Calculated properties

LAK predicts that a (010)-oriented surface of magnesium zinc oxide Mg5ZnO6 (Cmmm, no. 65) (19.0 Å film) has an electron affinity χ of 1.59 eV.
r2SCAN+rVV10 predicts that a zinc-blende aluminium arsenide(110) slab (F-43m, no. 216) (4.1 Å film) has an electron affinity χ of 3.67 eV. In experiments on AlAs (F-43m), the electron affinity is 3.5 eV (300 K).
WC predicts that a GeSiO4(110) slab (C2221, no. 20) (5.0 Å film) has an electron affinity χ of 4.31 eV.
r2SCAN meta-GGA predicts that an isolated sheet of In2TeSe (remark: doubtful) has an electron affinity χ of 3.94 eV.
rVV10 predicts that a ferroelectric orthorhombic hafnium(IV) oxide(100) slab (5.2 Å film) has an electron affinity χ of 3.58 eV. Measurements on HfO2 (phase not stated) find an electron affinity of 2.5 eV.
HSE06 hybrid DFT gives a Si2GeSn(11-20) slab (R3m, no. 160) (6.1 Å film, hydrogen-capped) an electron affinity χ of 2.99 eV.
PBE+D3(BJ) predicts that an isolated sheet of tungsten(IV) sulfide (WS2) (P63/mmc, no. 194) (5 layers) has an electron affinity χ of 4.05 eV. Experimentally, WS2 (R3m) has an electron affinity of 3.62 eV (film, 1 layer, inverse photoemission with UPS).
HSE06 hybrid DFT gives an isolated sheet of moly disulfide (MoS2) an electron affinity χ of 4.22 eV.